Simulation summary

MACE-MPA-0 (machine-learned potential) run on MoSnPtTe6 (Cm) finished: V/N = 28.9 Å³ per atom
HSE06 run on ilmenite-type TiZnO3, uniaxial [0001] strain of +0.5% finished: lattice parameter along the a axis = 5.068 angstrom, lattice constant c = 14.00 angstrom, density = 5.158 g/cm³, average nearest-neighbor distance = 1.900 angstrom, smallest first-neighbour distance of oxygen = 1.867 angstrom, maximum first-shell O–neighbour separation r_max = 2.249 angstrom [experiment: unstrained TiZnO3 (R-3): density 5.12 g/cm³ (298 K); unstrained TiZnO3 (ilmenite, R-3): a = 5.08, c = 13.933 Å]
r2SCAN+D3(BJ) run on C4H9N7 (P21/m), at 4 GPa finished: theoretical band gap = 4.99 eV
PET-OMAD-S (machine-learned potential) run on Hg4CdSe5 (I-4) (remark: without LO-TO splitting) finished: highest optical phonon frequency at Γ = 183 1/cm
r2SCAN run on Cs5AuO2Te (P4/mmm), +1.5% uniaxial strain along [001] finished: V/N = 39.5 Å³ per atom
MACE-MPA-0 (machine-learned potential) run on Hf8In (I4/mmm) finished: C44 = 68.67 GPa, Poisson's ratio (Voigt–Reuss–Hill average) = 0.336, longitudinal wave speed cL in a polycrystal = 3.618 km s⁻¹, speed of sound (shear waves, polycrystal) = 1.798 km s⁻¹, elastic Debye temperature θD = 213.9 K
r2SCAN+rVV10 run on Ga4Co2Sc (R-3m) finished: density of states within about 0.2 eV of the Fermi energy = 0.528 states/eV per atom
PBEsol run on MoP (P63/mmc), (0001) biaxial strain, ε∥ = +2%, ε⊥ = 0 (remark: without LO-TO splitting) finished: highest optical phonon frequency at Γ = 439 1/cm [experiment: unstrained MoP (P-6m2): highest zone-centre phonon 409 cm⁻¹ (single crystal, Raman at room temperature)]
HSE06+D3(BJ) run on C4H5N2O3P (P21/c), under 3 GPa pressure finished: theoretical direct band gap = 3.862 eV
r2SCAN+D3(BJ)-ATM run on GaInCu2O4 (R-3m) (remark: doubtful) finished: hole effective mass (harmonic mean over directions) = 2.966 m0
HSE06 run on Pt2Mo2NbSi6 (Cm) finished: theoretical band gap = 0.00 eV
PET-OMat-S (machine-learned potential) run on CdMgCs2P2 (P-4m2) finished: incompressibility = 22 GPa
CAM-B3LYP run on CaLa2O4 (Fd-3m) (remark: without LO-TO splitting) finished: highest optical phonon frequency at Γ = 498 1/cm
PBEsol+SOC run on CuPd2Ta (P4/mmm) finished: theoretical band gap = 0.00 eV
MS0 run on Hf5Te4 (I4/m), (001) biaxial strain, ε∥ = +1%, ε⊥ = 0 finished: density of states within about 0.2 eV of the Fermi energy = 0.544 states/eV per atom
r2SCAN+D3(BJ) run on C3H6NSb (C2/c) (remark: doubtful) finished: V/N = 11.7 Å³ per atom [experiment: volume 12.48 Å³/atom (173 K, diffraction)]